Computed values

In2Si2O7 (indium disilicate) in #12
functional: HSE06
volume per atom: 12.0 A^3/atom
expt.: volume = 11.89 Å³/atom (300 K, diffraction)

GaAlB2N4 in #8, -2.4% biaxial strain parallel to (100)
functional: SevenNet-l3i5 (machine-learned potential)
volume per atom: 8.1 A^3/atom

HfZrTiSe6 in P312
functional: BEEF-vdW
volume per atom: 26.6 A^3/atom

Sc2AlN3 in #139, -1% biaxial strain parallel to (001)
functional: HSE06
volume per atom: 10.3 A^3/atom

Tl4GeBi2S in #121
functional: r²SCAN+D3(BJ)-ATM
volume per atom: 35.2 A^3/atom

LaPdGa2Al4 in #123
functional: mBEEF
volume per atom: 18.8 A^3/atom

HfIn3N4 in #221
functional: LDA
volume per atom: 12.5 A^3/atom

K4Ca4Bi3As in #107
functional: r2SCAN
volume per atom: 39.1 A^3/atom

BeCdGeTe4 in #82
functional: r²SCAN0
volume per atom: 30.3 A^3/atom

Sc2HfP2 in #71
functional: AM05
volume per atom: 19.9 A^3/atom

ZrVGe in #139
functional: r2SCAN
volume per atom: 16.9 A^3/atom

KRb3Sr4As4 in #107
functional: PBEsol
volume per atom: 38.0 A^3/atom

Mg2ScZrAu2Ag2 in #115
functional: vdW-DF3-opt2
volume per atom: 18.6 A^3/atom

Y4PAsBi2 in #10
functional: r²SCAN+SOC
volume per atom: 27.3 A^3/atom

BaPdAlSi2 in #107
functional: rev-vdW-DF2
volume per atom: 21.0 A^3/atom

In4GaAs4Sb in #160
functional: mBEEF
volume per atom: 28.7 A^3/atom